{"formula": "Sr2CuGe", "sg": "Amm2", "xc": "r²SCAN", "bulk resistivity at room temperature [μΩ·cm]": 55.6}
{"formula": "Hf3ZrO8", "sg": "P2/m", "xc": "HSE", "calculated smallest direct gap [eV]": 5.467}
{"formula": "YScSe2", "sg": "R3m", "xc": "GGA-PBEsol", "remark": "without LO-TO splitting", "highest-frequency Γ mode without LO–TO splitting [cm^-1]": 252}
{"formula": "BiSbOS2", "sg": "P4/nmm", "case": "(001) plane strained biaxially by +1.5%", "xc": "LDA", "ΔE vs. the undeformed cell [meV/atom]": 5.526, "half-trace of the in-plane stress tensor (compression negative) [GPa]": 2.967}
{"formula": "antifluorite dimagnesium silicide", "case": "+4.5% shear deformation between [001] and [110]", "xc": "LAK", "ΔE vs. the undeformed cell [meV/atom]": 7.309, "shear stress σs [GPa]": 2.475}
{"formula": "La4NiAl3", "sg": "Pmm2", "case": "lattice parameters set to La4NiGa3 values", "xc": "AM05", "DOS near EF (about ±0.2 eV) [states/eV per atom]": 1.066}
{"formula": "CdInNO", "sg": "Pmc21", "case": "on the lattice of ZnInNO", "xc": "GGA-PBEsol", "min. optical phonon freq. at Γ (imag. as negative) [cm^-1]": 22.60}
{"formula": "FrLi3S2", "sg": "P-3m1", "case": "(10-10) plane strained biaxially by -2%", "xc": "GGA-PBEsol", "min. optical phonon freq. at Γ (imag. as negative) [cm^-1]": -79.96, "mean clamped-ion dielectric constant": 3.134, "static refractive index n(0) averaged over directions": 1.770}
{"formula": "Ruddlesden-Popper Ba2ZrO4", "sg": "I4/mmm", "xc": "LDA", "cell volume per atom [Å^3/atom]": 16.2, "lab value": "volume 17.16 Å³/atom (diffraction)"}
{"formula": "MoRuAg", "sg": "I4mm", "xc": "PET-OMAD-S (machine-learned potential)", "modulus of rigidity (Hill average) [GPa]": 54.67, "Young's modulus (Voigt–Reuss–Hill average) [GPa]": 147.0, "elastic constant C11 [GPa]": 220.7, "elastic constant C12 [GPa]": 84.54, "elastic constant C13 [GPa]": 157.8, "elastic constant C33 [GPa]": 226.6}
{"formula": "Cs2ZnF4", "sg": "I4/mmm", "xc": "PET-MAD-S 1.6 (machine-learned potential)", "modulus of rigidity (Hill average) [GPa]": 15.80, "Young's modulus (Voigt–Reuss–Hill average) [GPa]": 41.35, "elastic constant C11 [GPa]": 63.43, "elastic constant C12 [GPa]": 27.02, "elastic constant C13 [GPa]": 22.18, "elastic constant C33 [GPa]": 56.41}
{"formula": "Zn2LaSi2", "sg": "P4/mmm", "xc": "PET-OMAD-S (machine-learned potential)", "min. optical phonon freq. at Γ (imag. as negative) [cm^-1]": 53.15}